DFT results

Within PBEsol, tetragonal SnHfSr<sub>2</sub>O<sub>6</sub> [I4/m] (-3% biaxial strain in the (001) plane) is found to have a computed band gap of 4.55 eV.
Lu2GaAlO6 [R3] was studied in PBEsol, where its bulk modulus equals 187 GPa.
MgTe [F-43m] was studied in PET-OMAD-S (machine-learned potential), where its volume equals 33.3 Å³ per atom. As measured, MgTe (P63mc) has a volume of 33.00 Å³/atom (diffraction).
An ultrathin sheet of CaGeBr<sub>5</sub>Cl was studied in HSE06@PBE, where its computed band gap equals 2.92 eV.